{"compound": "hexagonal SiC", "space_group": "P-6m2, no. 187", "method": "r2SCAN+rVV10", "volume [Å³/atom]": 14, "measured": "SiC (51-layer polytype, R3m): volume 10.34 Å³/atom (diffraction)"}